Computed values

tetragonal MgBaSi in No. 129
functional: r2SCAN
cell volume per atom: 28.4 Å³ per atom
experiment: volume 27.88 Å³/atom (diffraction)

tetragonal Pt2LaSi2 in No. 129, ISPIN = 1
functional: PBE
cell volume per atom: 18.5 Å³ per atom